Calculated properties

Formula, Symmetry, expt., Theory, Longitudinal sound velocity vl (polycrystalline) [km/s], Polycrystalline transverse sound velocity [km/s], θD from elastic constants [K]
B1 ZnO, -, "ZnO (P63mc): Debye temperature = 440 K (calorimetric, adiabatic calorimetry below 20 K); ZnO (wurtzite, P63mc): transverse speed of sound = 2.857 km/s (single crystal, 298 K, Hill average from single-crystal constants, ultrasonic pulse); ZnO (zincite, P63mc): longitudinal speed of sound = 6.4 km/s", r2SCAN, 6.486, 3.276, 512.4
monoclinic Ru3OsP8, "C2/m, No. 12", -, PBEsol, 7.619, 4.607, 623.8
monoclinic Al4SbPAs2, "Pm, No. 6", -, PET-OMAD-S (machine-learned potential), 5.514, 3.046, 352.1
cubic Al12Ta, "Im-3, No. 204", -, PBE, 5.517, 2.486, 322.4
rock-salt MgO, -, "longitudinal speed of sound = 9.771 km/s (polycrystal, 99.95% dense, 295 K, ultrasonic interferometry), transverse speed of sound = 5.964 km/s (periclase, polycrystal, 307.6 K), Debye temperature = 941 K (periclase, single crystal, 298 K, from elastic constants)", rVV10, 9.470, 5.858, 904.5
cubic ordered AlAs0.75P0.25, "P-43m, No. 215", -, GFN1-xTB (tight binding), 5.578, 2.947, 352.5
monoclinic Al2GaInSb3As, "Pm, No. 6", -, PET-OMat-S (machine-learned potential), 4.206, 2.382, 253.8
monoclinic Ga2InAl7As4Sb6, "Pm, No. 6", -, PET-MAD-S 1.6 (machine-learned potential), 4.643, 2.618, 288.2